First-principles data

crystal & space group & system & measured & theory & remark & calculated band gap [eV] \\
\hline
Rb$_3$CrH$_6$ & Fm$\bar{3}$m & - & - & HSE06 & - & 4.6 \\
Ni$_5$In$_2$Bi & I4/mmm & - & - & HSE06 & - & 0.0 \\
Ca$_2$TaSnO$_6$ & R3 & - & - & r2SCAN & - & 0.0 \\
montroydite (mercury oxide) & - & +1.5% uniaxial deformation along [100] & unstrained HgO (Pnma): band gap 1.9 eV (powder) & LDA (VWN) & - & 1.0 \\
Mn2Fe3Pt2Ni3 & P4/mmm & - & - & r2SCAN & not the ground state & 0.0 \\
C$_2$N$_2$Te$_4$ & P2$_1$/c & - & - & optB86b-vdW & - & 1.0 \\
RhPt$_8$ & I4/mmm & +1.5% uniaxial deformation along [001] & - & vdW-DF-cx & - & 0.0 \\
TeBr & P$\bar{1}$ & - & - & HSE06@PBE & - & 1.4 \\